Calculated properties

Formula & Space group & Case & Method & Remark & Result & expt. \\
\hline
Ca$_5$Ag$_2$Cd & Fmmm, no. 69 & - & r2SCAN & - & a-axis length 11.44 angstrom; unit cell dimension b 11.45 angstrom; cell length c 14.86 angstrom & - \\
LuAu$_4$ (110) surface & I4/m, no. 87 & 14.1 Å thick & PET-MAD-S 1.6 (machine-learned potential) & - & specific surface energy 1.15 J/m² & - \\
BaZn$_2$InSn & - & film with its surfaces parallel to the (100) planes, thickness ≈ 9 Å, indices referred to the ordered cell, Ag substituted for the outermost In & PBEsol & - & ⟨d$_{NN}$⟩ 2.825 angstrom; thickness excluding van der Waals radii 7.190 angstrom; nearest-neighbour separation between a substitutional atom and the host film 2.674 angstrom & - \\
GaAl2BAs4 & R3m & neutral Al vacancy (site 1 of 2), 32-atom cell & PBEsol+D3 & doubtful & M$_{tot}$ per cell 0.991 μB & - \\
Sr$_2$TiTaO$_6$ & Fm-3m, no. 225 & N$_{\mathrm{i}}$[0], 30-atom supercell & HSE06 & - & mean density of states in a window of roughly ±0.4 eV centred on E$_F$ 0.245 states/eV per atom & - \\
Zr$_3$Au$_2$Zn$_4$ (001) surface & C2/m, no. 12 & 7.0 Å thick & r2SCAN & - & mean density of states in a window of roughly ±0.2 eV centred on E$_F$ 0.629 states/eV per atom & - \\
Ru$_5$Rh$_3$Co$_4$ & P3m1, no. 156 & - & r2SCAN & doubtful & second-order elastic constant C$_{11}$ 302.4 GPa; second-order elastic constant C$_{12}$ 343.3 GPa; second-order elastic constant C$_{13}$ 165.2 GPa; second-order elastic constant C$_{33}$ 464.2 GPa; second-order elastic constant C$_{44}$ 41.83 GPa & - \\
TaNb4Ga3 & I4/mcm & (101) surface, 6.8 Å film & HSE06 & - & electron work function 3.87 eV & - \\
RuCo$_2$Al & Fm-3m, no. 225 & - & r2SCAN & - & formation energy -0.26 eV atom⁻¹ & - \\
ScZrPtPd & - & (110) film, about 9 Å thick, with Ni for the outermost Pd & PBEsol & - & electron work function 3.57 eV & - \\
Hf$_4$CuZn (101) surface & P4/mcc, no. 124 & 7.9 Å thick & r2SCAN & - & mean density of states in a window of roughly ±0.2 eV centred on E$_F$ 0.999 states/eV per atom & - \\
Na$_2$LaO$_6$I & R-3, no. 148 & Ba$_{\mathrm{La}}$, sublattice concentration 1/7 & HSE06 & doubtful: the k-mesh, or the interpolation on it, may be too coarse & calculated maximum gap around the Fermi energy 4.303 eV & - \\
KAgSe & P4/nmm, no. 129 & Pb$_{\mathrm{Ag}}$, sublattice concentration 1/8 & PBEsol & - & calculated maximum gap around the Fermi energy 0.671 eV; calculated HOMO-LUMO energy gap ΔE$_{HL}$ 0.000 eV & - \\
dicalcium aluminate (Ca$_2$Al$_2$O$_5$) & Fmmm, no. 69 & In$_{\mathrm{Al}}$ (4-fold site), sublattice concentration 1/8 & r2SCAN & - & substitution energy E$_{sub}$ 4.56 eV & - \\
D022 vanadium trialuminide & I4/mmm, no. 139 & Zn$_{\mathrm{V}}$, sublattice concentration 1/9 & PBEsol & - & substitution energy E$_{sub}$ 2.04 eV & - \\
TiPtCoCu & P2$_1$/m, no. 11 & - & r2SCAN & - & density ρ 11.67 g/cm3; ⟨d$_{NN}$⟩ 2.476 angstrom; a-axis length 4.748 angstrom; unit cell dimension b 4.284 angstrom; cell length c 5.115 angstrom; conventional-cell β 90.24 deg & - \\
Ag$_2$WSe$_4$ & I-42m, no. 121 & two-dimensional structure, thickness of 2 layers & HSE06 & - & electron affinity (EA) 3.90 eV & - \\
ZrTiNi$_2$Ge$_2$ & P-4m2, no. 115 & - & PBE0 & - & Voigt–Reuss–Hill shear modulus 93.27 GPa; Young's modulus (Voigt–Reuss–Hill average) 233.9 GPa; E$_{mix}$ (ref. TiNiGe and ZrNiGe, both F-43m) 22.24 meV per atom; Poisson's ratio (Voigt–Reuss–Hill average) 0.254; polycrystalline P-wave velocity 6.311 km/s; polycrystalline shear wave velocity 3.625 km/s & - \\
bismuth oxyselenide (Bi$_2$O$_2$Se) & I4/mmm, no. 139 & Fe$_{\mathrm{Bi}}$, sublattice concentration 1/10 & PBEsol+DMFT & - & long-time d-shell moment in the paramagnet (maximum over sites) 4.750 μB; maximum instantaneous local moment of a d shell 4.774 μB & - \\
HfTa$_5$W$_6$ & C2/m, no. 12 & V$_{\mathrm{Ta}}$[0] (site 2 of 3), 24-atom supercell & PBEsol & - & mean density of states in a window of roughly ±0.4 eV centred on E$_F$ 0.925 states/eV per atom & - \\
TiFe$_2$Al$_5$ (100) surface & I4/mmm, no. 139 & 7.8 Å thick & HSE06 & - & electron work function 4.37 eV & - \\
YSO & Cmce, no. 64 & - & HISS+SOC & - & electron band mass 0.53 m_0 & - \\
alpha-PbO2 & Pbcn & - & r2SCAN & - & a-axis length 5.057 angstrom; unit cell dimension b 5.957 angstrom; cell length c 5.489 angstrom; density ρ 9.609 g/cm3; ⟨d$_{NN}$⟩ 2.140 angstrom; average distance from Pb to its 6 nearest neighbors 2.187 angstrom & a = 4.948, b = 5.951, c = 5.497 Å (diffraction, on the paper's own axes), density = 9.87 g/cm³ (scrutinyite) \\
Si$_4$CGe$_3$ & Pmm2, no. 25 & - & LDA & - & calculated HOMO-LUMO energy gap ΔE$_{HL}$ 0.000 eV & - \\